compound & symmetry & case & expt. & theory & remark & result \\
\hline
Ba2CaRuO6 & I4/m & neutral Ca-on-Ba antisite, 30-atom cell & - & r2SCAN & not the ground state & density of states N(E) averaged over approximately E$_{F}$ ± 0.4 eV 0.333 states/eV per atom; degree of spin polarisation around E$_{F}$ 98.10 %; total spin moment per cell 6 Bohr magnetons; largest atomic spin magnetic moment 1.447 Bohr magnetons \\
Sr$_{3}$Mg$_{4}$La & P4/mmm, no. 123 & - & - & r2SCAN & - & cell volume per atom 35.4 Å3/atom \\
Hf$_{3}$ZrTi$_{4}$As$_{4}$ & Amm2, no. 38 & - & - & PBEsol & - & ΔH$_{f}$ -0.99 eV per atom \\
SbAs$_{2}$Se$_{6}$ & C2/c, no. 15 & Te-for-As substitution (TeAs), 1 in 8 & - & LDA & - & density of states N(E) averaged over approximately E$_{F}$ ± 0.4 eV 0.282 states/eV per atom \\
In$_{5}$P$_{2}$AsSb$_{2}$ & I$\bar{4}$m2, no. 119 & Sn-for-In substitution (SnIn) (next to 2 P and 2 Sb), 1 in 25 & - & r2SCAN & - & unit-cell edge length a 4.400 Å; unit-cell edge length c 31.04 Å; change in average atomic volume 0.688 % \\
LiHfPtAl & F$\bar{4}$3m, no. 216 & Cd-for-Al substitution (CdAl), 1 in 8 & - & PBEsol & - & unit-cell edge length a 6.285 Å; average distance from the impurity site to the 8 nearest atoms 2.765 Å; change in average atomic volume 1.048 % \\
Cu$_{2}$ZnSnSeTe$_{3}$ & Cm, no. 8 & (010) facet, 4.2 Å film & - & r2SCAN & - & computed VBM–CBM gap 0.99 eV \\
PdRh$_{2}$Se$_{4}$ & Fd$\bar{3}$m, no. 227 & Ru-for-Rh substitution (RuRh), 25% Ru & - & r2SCAN & - & density of states N(E) averaged over approximately E$_{F}$ ± 0.4 eV 0.591 states/eV per atom \\
CdZn$_{5}$S$_{2}$Se$_{4}$ & P1, no. 1 & N-for-Se substitution (NSe) (site 2 of 4), 1 in 8 & - & HSE06 & doubtful: it includes the strain energy of another functional's geometry & substitution energy E$_{sub}$ 4.06 eV \\
Ti$_{5}$MnIr$_{6}$ & P2/m, no. 10 & (001) facet, 6.6 Å film & - & r2SCAN & not the ground state & computed VBM–CBM gap 0.00 eV \\
LaNiBi & F$\bar{4}$3m, no. 216 & - & - & PBEsol & - & bulk modulus B$_{0}$ 81 GPa \\
Co$_{2}$AlSiGe$_{2}$ & P$\bar{4}$m2, no. 115 & - & - & vdW-DF3-opt2 & - & cell volume per atom 14.1 Å3/atom \\
ZrPdGe & Pnma, no. 62 & - & - & GAM & - & computed VBM–CBM gap 0.00 eV \\
MgS & F$\bar{4}$3m, no. 216 & - & MgS (Fm-3m): volume = 17.61 Å³/atom (diffraction) & TM & - & cell volume per atom 22.4 Å3/atom \\
BaTiO3 & Amm2 & - & BaTiO3 (perovskite, P4mm): band gap = 3.3 eV (approximate) & SG4 & - & computed maximum gap around the Fermi energy 2.101 eV; computed HOMO-LUMO energy gap ΔE$_{HL}$ 2.101 eV \\
Ca2VO3 & C2/m & neutral O vacancy (next to 3 Ca and 3 V), 48-atom cell & - & PBEsol+DMFT & - & largest long-lived d-shell local moment in the paramagnetic state 2.983 Bohr magnetons; maximum instantaneous local moment of a d shell 3.090 Bohr magnetons \\